r2SCAN+U gives Li4FeSbO6 (space group C2) (remark: without LO-TO splitting) a highest optical phonon frequency at Γ of 649 cm⁻¹.
r2SCAN+U gives NiSb2O4 (space group P42/mbc) a computed bandgap energy of 2.4 eV.
HSE06 gives CaZr(BO3)2 (space group R-3) a computed bandgap energy of 6.3 eV.
r2SCAN+rVV10 gives CoNbO4 (space group C2/m) a r2SCAN-BTE κl ∥ a at 300 K of 23.77 W/mK, a lattice thermal cond. κ_latt ∥ b (T = 300 K, r2SCAN, Boltzmann eq.) of 31.90 W/mK, a lattice thermal conductivity κL in the c direction at 300 K from the phonon BTE with the r2SCAN functional of 24.69 W/mK, a phonon mean free path at 50% cumulative lattice thermal conductivity at 300 K (BTE, r2SCAN) of 105.8 nm, a mean κ_lat at 300 K with no phonon–isotope scattering (r2SCAN phonon BTE) of 26.82 W/mK and a Γ_4ph/Γ_total of heat-carrying phonons at 300 K (r2SCAN, BTE) of 2.5 %.
r2SCAN predicts that SrZr4(AsO4)6 (space group R-3) has a magnetization M of 0.0 μB/atom.
r2SCAN predicts that Sr4Nb3O10 (space group I4/mmm) has a G of 78 GPa and a Young's modulus of 202 GPa.
phonons alone in r2SCAN, at 300 K gives Zr3ON (space group R-3) an electron MFP at 300 K (r²SCAN, incl. SOC correction if any) of 2.5 nm and a ρph(300 K) of 78.99 uOhm cm.
r2SCAN predicts that the (10-11) surface of Hf2SnC MAX phase has a surface formation energy of 1.9 J m-2.
a calculation of effective masses (r2SCAN on HSE06's structure, without spin-orbit coupling) gives corundum-type Mg4Ta2O9 a m*_DOS,e of 1.35 m0, a DOS effective mass md* for holes of 7.79 m0, an average effective mass of holes of 3.38 m0, a minimum interband spacing to the next-higher band over near-edge electron states of 0.22 eV, a m*e along the lightest axis of 1.05 m0 and a maximum directional electron effective mass of 1.73 m0.
r2SCAN gives the (31-1) surface of Y3HfN4 (space group C2/m) a surface formation energy of 1.2 J m-2.
r2SCAN predicts that Au4Tl2Si (space group C2/m) has a mean atomic volume of 23 Å^3/atom.
HSE06 gives Ba2BiInS5 (space group Cmc2_1) a computed min. direct gap of 2.76 eV.
r2SCAN gives Hf2Al4C5 (space group R-3m) a mean atomic volume of 12 Å^3/atom.
r2SCAN predicts that Pb2ZrTiO6 (space group R3) has a high-frequency dielectric constant ε∞ (r2SCAN) of 6.12. Measurements on PbZr0.5Ti0.5O3 (perovskite, P4mm) find an electronic permittivity of 5.64 (film, spectroscopic ellipsometry).
time-dependent r2SCAN predicts that zinc-blende BeS (space group F-43m) has a main EELS peak energy (TDDFT) of 21.5 eV.
r2SCAN gives Sc3PtAl3Ge2 (space group P-62m) a bulk modulus of 114 GPa.
r2SCANh predicts that Bi2(SeO3)2(SeO4) (space group C2/c) has an electronic dielectric constant of 3.82, a frequency of the softest optical mode at the Brillouin-zone center of 46 cm⁻¹ and a highest zone-centre vibrational frequency including the LO shift of 941 cm⁻¹.
r2SCAN predicts that Sr5Zn6 (space group Cmmm) has a phonon-limited resistivity along the most conductive direction at 300 K of 27.60 uOhm cm.
r2SCAN predicts that Sr2BeSi2O7 (space group P-42_1m) has a high-frequency dielectric constant ε∞ (r2SCAN) of 2.82.
r2SCAN gives Nb7B4C4 (space group Immm) a r2SCAN pairing gap variation over the Fermi surface, with spin-orbit correction if any of 242 %, a clean-limit London penetration depth (r2SCAN, with any spin-orbit correction) of 61 nm, a r2SCAN superconducting coherence length in the clean limit, including any spin-orbit correction of 1065 nm, a product λ⟨ω²⟩ of EPC constant and mean square phonon frequency in r2SCAN, with any SOC correction of 670 meV² and an α²F-weighted log-average phonon energy from r2SCAN, including any correction for SOC of 28.6 meV.
r2SCAN predicts that AcMnO3 (space group Pm-3m) has a largest atom-resolved magnetic moment of 3.39 Bohr magnetons, a spontaneous magnetization of 0.75 T, a magnitude of the spin polarization at the Fermi level of 100 % and a FM stabilisation energy against the most favourable competing order of 31 meV per magnetic atom.
r2SCAN predicts that La4Ir6O19 (space group I23) has a mean atomic volume of 13 Å^3/atom.
Meep, on r2SCAN gives B20 FeGe a WGP extinction ratio at 248 nm of 35.6 dB and a wire grid polarizer transmission (248 nm) of 46 %.
PBE0 gives BaCu2O2 (space group I4_1/amd) a mean atomic volume of 17 Å^3/atom. Experiment gives it a volume of 16.48 Å³/atom (diffraction).
r2SCAN+U predicts that Cu6FeO8 (space group Fm-3m) (remark: the magnetic order is undecided) has a largest atom-resolved magnetic moment of 4.08 Bohr magnetons, a spontaneous magnetization of 0.25 T, a magnitude of the spin polarization at the Fermi level of 68 % and a FM stabilisation energy against the most favourable competing order of -37 meV per magnetic atom.
HSE06 gives IrSb2 (space group P2_1/c) a computed min. direct gap of 1.07 eV.
HSE06 predicts that ScCrTeO6 (space group P-31c) has a computed min. direct gap of 4.20 eV and a computed Eg (with SOC) of 4.09 eV.
r2SCAN predicts that the (001) surface of SrTa2Os2 (space group I4/mmm) has a surface formation energy of 1.3 J m-2.
HSE06 predicts that CuGa3P2Se2 (space group P-4m2) has a computed bandgap energy of 1.6 eV.
r2SCAN predicts that the (131) surface of HfGaGe (space group Cmcm) has a work function of 4.0 eV.
Boltzmann equation in PET-MAD, on a structure that the potential relaxed and DFT didn't gives zinc blende MgS (temperature: 300) a Tr(κL)/3 at 300 K (BTE, ML interatomic potential) of 47.39 W/mK, a MLIP-BTE lattice thermal conductivity κL in the best-conducting direction at 300 K of 47.39 W/mK, a min. principal κL (300 K, BTE, MLIP) of 47.39 W/mK, a ratio of maximum to minimum directional lattice thermal conductivity at 300 K from the Boltzmann transport equation with a machine learning interatomic potential of 1.00, a directionally averaged lattice thermal conductivity κL of the isotopically pure crystal at 300 K from the phonon BTE with an ML potential of 50.36 W/mK and an average phonon linewidth-to-frequency ratio at 300 K from the Boltzmann transport equation with a machine-learned interatomic potential of 0.60 %.
HSE06 predicts that TeSO5 (space group P-1) has a magnetization M of 0.0 μB/atom.